* Si2N2O(100) with a TaO2(100) overlayer, lattice match 2: r²SCAN+rVV10 with HSE06 band edges (remark: this method failed a lab check: a barrier's change between two metals on one substrate) n-type SBH 3.42 eV, p-type SBH 3.23 eV
* Cu2ZnSiTe4(001)/AlSb(100), lattice match 2: r²SCAN+rVV10 with HSE06 band edges Ev(film) - Ev(substrate) -0.632 eV, Ec(film) - Ec(substrate) -1.31 eV
* Sb2Te2Se/In2Se3-tet heterobilayer: r²SCAN+rVV10 binding energy between the layers 13.7 meV Å⁻², interlayer spacing 3.54 angstrom, potential step due to the interface dipole -0.102 eV
* CaGa4O7 (space group C2/c, #15): DFT (r2SCAN) V/N 13.5 Å³ per atom; vs experimental value: volume 13.36 Å³/atom (diffraction)